At the HSE03 level, Zr2CoPt (space group Pmc21) shows an atomic volume of 17.5 Å³/atom.

At the MS-PBEl level, Ga2SiTe (space group I-42d, #122) shows an atomic volume of 26.1 Å³/atom.

According to PET-MAD-S 1.6 (machine-learned potential), RbLiH2Br2Cl2 (space group C2, #5) has an atomic volume of 25.5 Å³/atom.

At the GAM level, ScZrNi2 (space group Fm-3m) shows an atomic volume of 16.7 Å³/atom.

According to HSE06, BeSnPSb (space group Cc, #9) has an atomic volume of 23.4 Å³/atom.

At the r²SCAN level, BaSr3Zn8Al2Sn6 (space group Fmm2) shows an atomic volume of 23.5 Å³/atom.

At the r²SCAN level, Zr12C6AsP2Se3 (space group P-62m) shows an atomic volume of 16.3 Å³/atom.

According to r²SCAN, Cd2HgSe2Te (space group P3m1, #156) has an atomic volume of 31.0 Å³/atom.

At the HSE06 level, RuAlGa (space group Fdd2, #43) shows an atomic volume of 13.7 Å³/atom.

Experimentally, ScVO4 (I41/amd) has a volume of 11.72 Å³/atom (diffraction). At the AM05 level, zircon-type ScVO4 (space group I41/amd) shows an atomic volume of 11.8 Å³/atom.

According to HSE06, LiCaAs (space group P4/nmm, #129) has an atomic volume of 20.7 Å³/atom.

At the LDA level, titanium monosilicide (space group Cmcm, #63) shows an atomic volume of 14.1 Å³/atom.

According to PBEsol, NiAu2Zn2 (space group C2/m, #12) has an atomic volume of 14.3 Å³/atom.

According to PBEsol, IrNiCu2Ag3 (space group Cm) has an atomic volume of 13.9 Å³/atom.

According to r²SCAN, Ti5ReMo2 (space group Pmm2, #25) has an atomic volume of 16.1 Å³/atom.

At the PBEsol level, dichromium carbide (space group Fddd, #70) shows an atomic volume of 8.7 Å³/atom.

According to HSE06, ScBiGa4Al2N8 (space group Pm) has an atomic volume of 12.4 Å³/atom.

At the PBEsol level, TiNi5Cu2 (space group I4/mmm, #139) shows an atomic volume of 11.0 Å³/atom.

At the PBEsol level, LaAg3Zn2 (space group P63/mmc) shows an atomic volume of 19.5 Å³/atom.

At the PBEsol level, Mg3CuS2Te2 (space group C2) shows an atomic volume of 25.5 Å³/atom.

According to vdW-DF-C09, Sr2CuSO2 (space group Immm, #71) has an atomic volume of 17.5 Å³/atom.

According to MACE-MPA-0 (machine-learned potential), Ba4C4BrCl (space group C2, #5) has an atomic volume of 27.2 Å³/atom.

Experimentally, BaIrIn4 (Pmma) has a volume of 25.03 Å³/atom (273 K, diffraction). At the HISS level, BaIrIn4 (space group Pmma, #51) shows an atomic volume of 25.2 Å³/atom.

According to PBEsol, MnPd4Cu3Ni (space group Fmm2, #42) has an atomic volume of 12.9 Å³/atom.

At the r²SCAN level, RbMgP (space group P4/nmm, #129) shows an atomic volume of 26.7 Å³/atom.

At the PBEsol level, Pt2NiGe4 (space group R-3m, #166) shows an atomic volume of 16.4 Å³/atom.

According to MACE-MPA-0 (machine-learned potential), LuYO4 (space group Cm, #8) has an atomic volume of 12.7 Å³/atom.

According to HSE06, Ba4MgCd3 (space group Im-3m, #229) has an atomic volume of 39.9 Å³/atom.

When WS2 (R3m) is measured, the volume is 17.74 Å³/atom (diffraction). According to rev-vdW-DF2, 3R-tungsten disulphide (space group R3m, #160) has an atomic volume of 18.0 Å³/atom.

According to PET-OMAD-S (machine-learned potential), BaCaMo2O8 (space group I-4) has an atomic volume of 14.6 Å³/atom.

According to PBEsol, LaRhP (space group I41md, #109) has an atomic volume of 19.9 Å³/atom.

According to MS2, Fe12SiGe3 (space group Pm-3m) (remark: doubtful: the cells may be in different spin or electronic states, so their differences needn't come from the stated change) has an atomic volume of 11.1 Å³/atom.